strontium iridium rhodium boride SrIrRhB₂ in I-4m2
functional: DFT (r2SCAN)
V/N: 16.2 Å^3/atom

BeSe₂Te₃Zn₄ in Cm, at 1 GPa
functional: MACE-MPA-0 (machine-learned potential)
V/N: 25.3 Å^3/atom

Al₂As₃In₂P in P3m1, -2.4% biaxial strain in the (10-10) plane
functional: hybrid DFT (HSE06)
V/N: 24.1 Å^3/atom

Al₃BiInP₃ in P3m1, at 1.5 GPa
functional: hybrid DFT (HSE06)
V/N: 23.8 Å^3/atom

ordered ZnSe₀.₅Te₀.₅ in R3m
functional: SG4
V/N: 25.1 Å^3/atom

GeLi₂MgTe₄ in I-4, +2% biaxial strain in the (001) plane
functional: CHGNet 0.3.0 (machine-learned potential)
V/N: 31.2 Å^3/atom

L12 MnNi₃, -1% uniaxial strain along [110]
functional: MEAM (force field)
V/N: 11.2 Å^3/atom
observed: unstrained MnNi3 (Pm-3m): volume = 11.60 Å³/atom (diffraction)

Al3InPAsSb2 in Cm
functional: DFT (r2SCAN)
V/N: 26.6 Å^3/atom

lanthanum copper silicide LaCu₂Si in R-3m
functional: MACE-MPA-0 (machine-learned potential)
V/N: 19.1 Å^3/atom

BK₃P₂ in C2/c
functional: r²SCAN+D3(BJ)-ATM
V/N: 28.3 Å^3/atom
observed: volume = 29.20 Å³/atom (diffraction)

ilmenite-type GeO₃Zn in R-3, -1.2% biaxial strain in the (0001) plane
functional: DFT (r2SCAN)
V/N: 9.7 Å^3/atom

ferroelectric LiNbO₃ in R3c, +0.5% biaxial strain in the (0001) plane
functional: DFT (PBEsol)
V/N: 10.6 Å^3/atom
observed: unstrained LiNbO3 (R3c): volume = 10.63 Å³/atom (293 K, diffraction)

CN₆O in Pnma, at 2 GPa
functional: MACE-MPA-0+D3(BJ) (machine-learned potential)
V/N: 12.7 Å^3/atom
observed: CN6O (Pnma) at ambient pressure: volume = 13.58 Å³/atom (150 K, diffraction)

ZrTaAl in Imma
functional: DFT (r2SCAN)
V/N: 19.2 Å^3/atom

sodium tin fluoride Na₂SnF₆ in P-31m
functional: SevenNet-0 (machine-learned potential)
V/N: 14.4 Å^3/atom

strontium scandium zirconium oxide SrSc₂ZrO₆ in P-3m1
functional: DFT (r2SCAN)
V/N: 13.6 Å^3/atom

TaPt₆Al intermetallic in P4/mmm
functional: EAM (force field)
V/N: 15.4 Å^3/atom

GeN₂Nb₄P in P-6m2
functional: HISS
V/N: 13.4 Å^3/atom

SrCa2SSe2 in Immm
functional: DFT (PBEsol)
V/N: 25.7 Å^3/atom

Nb₃Mo₅ intermetallic in Im-3m
functional: DFT-LDA
V/N: 15.7 Å^3/atom

Pd2AgGa in I4/mmm
functional: DFT (r2SCAN)
V/N: 15.2 Å^3/atom

sodium lithium tin oxide Na₂Li₂SnO₄ in C2/m, +1.5% uniaxial strain along [100]
functional: SevenNet-0 (machine-learned potential)
V/N: 12.5 Å^3/atom

FeAl2 in Fmmm
functional: hybrid DFT (HSE06)
V/N: 15.7 Å^3/atom

RhCu₇ intermetallic in Fm-3m
functional: DFT (PBEsol)
V/N: 11.7 Å^3/atom